Computed values

At the DFT-PBE level, Ge5Sn3 (space group P3m1) shows a N(E) within ~0.2 eV of E<sub>F</sub> of 0.065 states/eV per atom.
At the MACE-MPA-0+D3(BJ) (machine-learned potential) level, Mg2 Sn1 Te3 (space group No. 71) shows a VRH shear modulus G of 26.23 GPa, a Young's modulus (Voigt–Reuss–Hill average) of 66.12 GPa, a ν (Hill average) of 0.261, a polycrystalline P-wave velocity of 3.810 km s⁻¹, a S-wave velocity of the polycrystalline material of 2.168 km s⁻¹ and a Debye temperature from elastic constants of 238.3 K.
At the PET-OMat-S (machine-learned potential) level, ScInZn2Al2O8 (space group Pm) (at 3 GPa) shows an atomic volume of 11.2 Å3/atom.
According to PBEsol+D3(BJ), Al1 Ga2 In3 Sb6 (space group No. 8) has a computed electronic band gap of 0.00 eV.
At the HSE06@PBE level, Br8 P1 Ta1 (space group No. 10) shows a computed electronic band gap of 1.01 eV.
According to CHGNet 0.3.0+D3(BJ) (machine-learned potential), LiScS2 (space group P3m1) has an atomic volume of 20.3 Å3/atom.
According to HSE06@PBE, ferroelectric sodium nitrite (-0.8% uniaxial strain along [001]) has a computed minimum direct band gap of 4.599 eV. As measured, unstrained NaNO2 (Imm2) has an optical gap of 3.14 eV (293.15 K, optical absorption edge).
At the DFT-PBE level, Nb1 S4 V1 (space group No. 187) shows a magnetic moment per atom of 0.15 μB/atom.
According to DFT-PBE, In8N7As (space group Cm) (remark: doubtful: the k-mesh, or the interpolation on it, may be too coarse) has an atomic volume of 17.4 Å3/atom.
According to DFT-PBE, Mo4 N5 Y1 (space group No. 123) (+1.5% uniaxial strain along [001]) has a N(E) within ~0.2 eV of E<sub>F</sub> of 0.736 states/eV per atom.
At the PET-MAD-S 1.6 (machine-learned potential) level, lonsdaleite germanium (-2.4% biaxial strain in the (0001) plane) shows an atomic volume of 22.1 Å3/atom. Experimentally, unstrained Ge (Fd-3m) has a volume of 22.64 Å³/atom (298 K, diffraction).
At the revPBE level, C5 Nb1 Ta2 Ti2 (space group No. 160) (+1% biaxial strain in the (10-10) plane, other dimensions held) shows a N(E) within ~0.2 eV of E<sub>F</sub> of 0.313 states/eV per atom.
At the LAK level, a sheet of Bi5SbS9 (remark: doubtful) shows a valence band maximum below the vacuum level of 6.44 eV.
According to DFT (LDA), Hf2 Nb1 O8 Ti1 (space group No. 47) (remark: doubtful) has a N(E) within ~0.4 eV of E<sub>F</sub> of 0.315 states/eV per atom.
According to DFT-PBEsol, Ge1 Mo1 Si5 W2 (space group No. 8) (+2% biaxial strain in the (001) plane) has an atomic volume of 14.1 Å3/atom.
At the r²SCAN+rVV10 level, Mo3 Re1 Se8 (space group No. 25) shows a N(E) within ~0.4 eV of E<sub>F</sub> of 0.233 states/eV per atom.
At the PBEsol+SOC level, a two-dimensional crystal of Sc2 Se1 Te2 (remark: doubtful) shows a valence band maximum below the vacuum level of 5.05 eV.
According to DFT-PBE, Si2N2O (space group Cmc21) (+2% uniaxial strain along [010]) (remark: without LO-TO splitting) has a top zone-centre optical mode of 1045 cm-1.
At the GLLB-SC level, Bi1 Na1 P2 Se6 (space group No. 4) (-0.5% biaxial strain in the (001) plane) shows a computed minimum direct band gap of 3.143 eV.
At the MS2 level, zinc-blende SnC (space group F-43m) shows an atomic volume of 16.0 Å3/atom.
At the DFT-PBE level, Cr4 Mg1 Te8 (space group No. 166) shows a magnetic moment per atom of 0.83 μB/atom.
According to MACE-MPA-0 (machine-learned potential), Au1 Cu2 K1 O2 (space group No. 44) has an atomic volume of 19.2 Å3/atom.
At the SevenNet-l3i5 (machine-learned potential) level, Cu1 F4 Sb1 (space group No. 65) shows a lowest zone-center optical phonon frequency (negative if imaginary) of -170.4 cm-1.
According to PBE+U, KNaMn2O3 (space group P212121) has an atomic volume of 15.4 Å3/atom.